crystal; space group; case; method; remark; total magnetic moment per atom [μB per atom]; experiment
hexagonal TaVSi; P6̄2m; -; LAK; -; 0.4; -
Fe4NiGa2; R-3m; +0.75% biaxial strain in the (0001) plane; MS-B86bl; -; 1.3; -
tetragonal CuNi₅Zn₂; I4/mmm; -; DFT (r2SCAN); -; 0.2; -
cubic Gd₃Al₅O₁₂; Ia3̄d; -; DFT (PBEsol); -; 1.1; -
orthorhombic Sc₂MnNi₃; Cmmm; uniaxial [001] strain of +1.6%; DFT (r2SCAN); -; 0.7; -
tetragonal Co₅CuAl₄; P4/mmm; pressure: 10 GPa; rVV10; -; 0.1; -
cubic CrNi₂In; Pm3̄m; in the CrNi₂Al lattice; DFT (PBEsol); -; 0.6; -
cubic Cs₂IrF₆; Fm3̄m; +1% isotropic strain within the (111) plane; TM; -; 0.1; -
tetragonal Co₅PtCu; I4mm; under +2.25% shear between [110] and [001]; DFT (PBEsol); -; 1.2; -
CsUF6; R-3; -; PBEsol+SOC; -; 0.1; -
rhombohedral Ti₂FeCoSb₂; R3m; -; MS2; -; 0.2; -
trigonal MnS₂; P3̄m1; -; vdW-DF-cx; -; 0.9; -
Co2B; I4/mcm; at 2.5 GPa; DFT (r2SCAN); -; 0.9; Co2B (I4/mcm): net moment = 0.54 μB/atom (at a low temperature, by magnetometry, on a single crystal)
rhombohedral CsTmO₂; R3̄m; -; AM05+U; -; 0.5; -
NbMnRuGa; F-43m; -4.5% biaxial strain in the (001) plane; r2SCAN+rVV10; -; 0.7; -
tetragonal MnCo₂Fe₉; P4/mmm; -; hybrid DFT (HSE06); doubtful: the cell isn't fully relaxed; 2.9; -